Simulation summary

Crystal, Symmetry, Case, experiment, Theory, Result
Ga4Al3N3As4, Imm2, -, -, PBEsol, V/N 16.9 Å³/atom
LaAu5, F-43m, -, -, r2SCAN, formation energy per atom -0.54 eV/atom
Ir-Ni-Cu-Ag compound IrNiCu2Ag3, Cm, -, -, HSE06, "near-Fermi-level density of states (DOS, window half-width ≈ 0.2 eV) 0.383 states/eV per atom"
Li14P2N6O3, P-3, "+2.4% (0001) biaxial strain, out-of-plane dimension fixed", -, HSE06@PBE, theoretical smallest direct gap 5.264 eV
PtTe2 (platinum ditelluride), P-3m1, (0001) in-plane biaxial strain of +1%, "PtTe2 (layered 1T, P-3m1): band gap 0.5 eV (monolayer, scanning tunneling spectroscopy)", PBEsol, theoretical VBM–CBM gap 0.00 eV
niobium molybdenum fluoride NbMoF6, Fm-3m, -, -, r2SCAN, formation energy per atom -2.76 eV/atom
barium ruthenium mercury nitride Ba2RuHgN, P4/mmm, -, -, HISS, V/N 25.7 Å³/atom
Co-Cu-Pt-Ni compound Co3CuPtNi3, Fmmm, -, -, r2SCAN, "near-Fermi-level density of states (DOS, window half-width ≈ 0.4 eV) 0.885 states/eV per atom; degree of spin polarisation around EF -65.37 %; maximum local spin moment 2.028 μB"